DFT results

Tersoff (force field) gives GeSi3 in #26 (shear strain of +4.5% between the [001] and [100] directions) (remark: without LO-TO splitting) a top optical phonon of 525 cm-1. When Si0.75Ge0.25 (diamond-type random alloy, Fd-3m) is measured, the highest zone-centre phonon is 502 cm⁻¹ (film, 300 K, Raman scattering).
PBE+D3(BJ) gives CdSnPBi in R3m (remark: without LO-TO splitting) a top optical phonon of 291 cm-1.
PET-OMat-S (machine-learned potential) gives Co2Ni2Al3 in R-3m (remark: without LO-TO splitting) a top optical phonon of 370 cm-1.
PET-MAD-S 1.6 (machine-learned potential) predicts that BaSnNCl in #160 (remark: without LO-TO splitting) has a top optical phonon of 444 cm-1.
PBE+D3 gives Li4AsH in I41/a (remark: without LO-TO splitting) a top optical phonon of 1014 cm-1.
PBE predicts that O3-NaCoO2 in R-3m (remark: without LO-TO splitting) has a top optical phonon of 557 cm-1. Measurements on it find a highest zone-centre phonon of 586 cm⁻¹ (powder, Raman scattering).
MACE-MPA-0+D3(BJ) (machine-learned potential) gives In2Ga2Se3Te in P3m1 (remark: without LO-TO splitting) a top optical phonon of 268 cm-1.
PBEsol predicts that L10 PtNi (at 8 GPa) (remark: without LO-TO splitting) has a top optical phonon of 277 cm-1.
r2SCAN gives CdMg2Bi2 in P-3m1 (remark: without LO-TO splitting) a top optical phonon of 207 cm-1.
PET-OMat-S (machine-learned potential) predicts that Hf5SiN8 in #216 (remark: without LO-TO splitting) has a top optical phonon of 816 cm-1.
PBE predicts that luzonite-type In3GaAs4 in #215 (remark: doubtful; without LO-TO splitting) has a top optical phonon of 216 cm-1.
r2SCAN+D3(BJ) gives 3R-gallium monoselenide (biaxially strained by +2.4% in the (0001) plane, cell otherwise fixed) (remark: without LO-TO splitting) a top optical phonon of 300 cm-1. In experiments on unstrained GaSe (γ, R3m), the highest zone-centre phonon is 307.4 cm⁻¹ (single crystal, 298 K, A1 mode, Raman scattering).